First-principles data

wurtzite GaN (P63mc) by PBEsol => volume 11.4 Å³ per atom [experimental value: volume = 11.52 Å³/atom (diffraction)]
Hf₂CoPtGe₂ (#156) by HISS+SOC => volume 16.2 Å³ per atom
dibarium germanate (Ba₂GeO₄) (#139), uniaxial strain ∥ [001]: +1% by HISS => volume 14.6 Å³ per atom
Au2NiGa (P4/mmm) by HSE06 => volume 15.0 Å³ per atom
ordered Mg₀.₂Cd₀.₈Se (#160), (0001) in-plane biaxial strain of -1.2% by r2SCAN+D3(BJ)-ATM => volume 27.6 Å³ per atom
Cr₂Ir (#227) by HSE06 => volume 12.0 Å³ per atom
Ca₂RuZnO₆ (#87) by r2SCAN => volume 11.4 Å³ per atom
GaCl2I (C2/m), at 6 GPa by r2SCAN+rVV10 => volume 25.4 Å³ per atom
ordered Hg₀.₇₅Zn₀.₂₅Te (#6) by r2SCAN+D3(BJ)-ATM => volume 33.2 Å³ per atom
TiW₃ (#71) by rev-vdW-DF2 => volume 15.8 Å³ per atom
ordered Ga₀.₄Al₀.₆N (#160), under an applied pressure of 2 GPa by r2SCAN => volume 10.7 Å³ per atom
ZrTi₂N₃ (#123) by vdW-DF3-opt1 => volume 10.4 Å³ per atom